Simulation summary

Crystal	Symmetry	Case	Functional	Remark	Result	measured
CoGa	-	(110) film, about 12 Å thick, with Ti for the outermost Ga	PBEsol	-	work function 4.70 eV	-
Sb2Se3	Pnma	2D sheet, layer number N = 1	LDA	-	ionization potential 5.40 eV	Sb2Se3 (orthorhombic, Pbnm setting, Pnma): ionisation energy 5.13 eV ((100) face, XPS valence band edge and secondary electron cut-off)
cadmium sulfide (CdS)	P6_3/mmc	(11-20) facet, 11.5-Å-thick slab	PBEsol	-	surface energy 0.46 J/m²	-
barium lead tin oxide (BaPbSn2O6)	I-42m	(100) facet, 8.8-Å-thick slab	PBE	-	surface energy 0.93 J/m²	-
In3Al2GaN6	P31m	-	PET-OMat-S (machine-learned potential)	-	bulk modulus 144 GPa	-
CrOsSb3As	Pm	-	PBEsol	-	density of states within about 0.4 eV of the Fermi level 0.345 states/eV per atom; spin polarisation near the Fermi level -53.36 %; largest spin moment on one atom 1.990 μB	-
In4AlAs4Sb	Cm	neutral Sb interstitial, 30-atom cell, from the pure elements	PET-OMat-S (machine-learned potential)	-	formation energy 2.83 eV	-
(010) α-SnS surface	-	4.0-Å-thick slab	PBE	-	ionization potential 5.05 eV	SnS (Pnma): ionisation energy 4.71 eV (single crystal, 300 K, XPS)
rock-salt LaSb	-	-	r2SCAN	-	density of states within about 0.2 eV of the Fermi level 0.090 states/eV per atom	-
ilmenite-type LiNbO3	R-3	-	PBE0@PBE	-	theoretical band gap 6.64 eV	LiNbO3 (R3c): optical gap 3.85 eV (optical absorption)
Ga4In2Se3Te2S	-	2D sheet	WC	doubtful	ionization potential 5.41 eV	-
(110) ZrTi2CN2 surface	I4mm	6.6-Å-thick slab	PBEsol	-	surface energy 1.55 J/m²	-
anti-ThCr2Si2-type BiLa2O2	-	-	r2SCAN	-	lattice constant a 4.073 Å; lattice constant c 14.21 Å	a = 4.084 Å (powder)
(010) GeSe2 surface	Fdd2	9.7-Å-thick slab	PBE0@PBE	-	electron affinity 3.74 eV	-
copper oxide (CuO)	-	thin film exposing the (101) face, thickness ≈ 8 Å, S substituted for the outermost O	PBE	-	work function 5.34 eV	-
B6P5N	Cm	Hg substituting for B (site 4 of 4), 1 in 24	r2SCAN	-	lattice constant a 5.455 Å; lattice constant b 9.449 Å; lattice constant c 5.402 Å; mean distance from the doped site to its nearest neighbour 2.198 Å; change in volume per atom 3.677 %	-
MgZnO2	P3m1	(11-20) surface, 4.9 Å film	HSE06	-	theoretical smallest direct gap 3.756 eV	MgZnO2 (alloy, P63mc): band gap 4.5 eV (film)
potassium indium bromide (KInBr2)	P-3m1	neutral native bromine interstitial (Br(i)), supercell size: 36 atoms	RPBE	-	net spin moment of the cell 0.983 μB; largest spin moment on one atom 0.091 μB	-
LiAg2 intermetallic	P2/m	(001) facet, 20.2-Å-thick slab	optB86b-vdW	-	work function 3.55 eV	-
chalcopyrite GaCuSe2	I-42d	-	PBE	-	formation energy -0.49 eV per atom	formation enthalpy -316.6 kJ/mol
In5AlN2As3Sb	P1	-	PBEsol	-	density of states within about 0.4 eV of the Fermi level 0.107 states/eV per atom	-
titanium sulfide (TiS2)	P-3m1	neutral titanium vacancy defect (Vac(Ti)), supercell size: 27 atoms	GFN1-xTB (tight binding)	doubtful: it relaxed to a cell whose proportions differ from the given one's by over 8%	density of states within about 0.4 eV of the Fermi level 0.641 states/eV per atom	-
In2Ga2SSe3	P3m1	As substituting for Se (site 3 of 3), 16.7% As	LDA	-	theoretical gap between filled and empty levels 0.000 eV	-
HfTiO4	P21212	(010) surface, 5.1 Å film	PBEsol	-	surface energy 1.18 J/m²	-
bismuth vanadium oxide (BiVO4)	P4/nbm	-	PBEsol	-	formation energy -2.00 eV per atom	-
hafnium zirconium oxide (Hf3ZrO8)	I-42m	neutral lithium interstitial defect (Li(i)), 24-atom supercell, referenced to the pure elements	MACE-MPA-0+D3(BJ) (machine-learned potential)	-	formation energy 0.50 eV	-
(001) face-centered cubic Ag surface	-	6.2-Å-thick slab	PBEsol	-	surface energy 1.13 J/m²	Ag (Fm-3m): mean surface energy 1.14 J/m²
WNbSSe3	P3m1	-	PBE+D3(BJ)	-	lattice constant a 3.311 Å; lattice constant c 12.53 Å	-
rock-salt CsCl	Fm-3m	-	PBE	-	highest zone-centre vibration of the computed cell 98.98 cm⁻¹	-
indium aluminum oxide (InAl3O6)	R3	neutral oxygen vacancy defect (Vac(O)) (4-fold site), supercell size: 40 atoms	PBE0@PBE	-	theoretical widest gap near the Fermi level 4.266 eV; theoretical gap between filled and empty levels 4.266 eV	-
magnesium tantalum niobium oxide (MgTaNbO6)	P-42_1m	(100) facet, 9.5-Å-thick slab	HSE06	-	theoretical band gap 4.39 eV	-
vanadium chromium chloride (VCrCl6)	R3	-	PBE	-	net magnetic moment 0.62 μB per atom	-